First-principles data

Formula & Symmetry & Case & Method & Result & experiment \\
\hline
BaBe$_{2}$As$_{2}$ & #139 & - & PBE & mass per unit volume 5.10 g/cm^3; E$_{compound}$ − E$_{competing}$ phases -121 meV atom⁻¹; energy of cohesion 3.68 eV/atom & - \\
rock salt cesium fluoride & - & - & r²SCANh & magnetization M 0.00 μB/atom & - \\
KSi2N3 & C2/c & interstitial K & r²SCAN+rVV10 & binding energy of a single interstitial K atom -5.41 eV; insertion voltage V$_{ins}$ (one K atom added) -5.41 V; net spin moment change of the simulation cell after inserting one potassium atom 0.00 Bohr magnetons & - \\
K$_{2}$ZnTe$_{2}$ & #139 & - & HSE06 & computed min. direct gap 3.42 eV & K2ZnTe2 (Ibam): band gap 3.0 eV (powder, optical) \\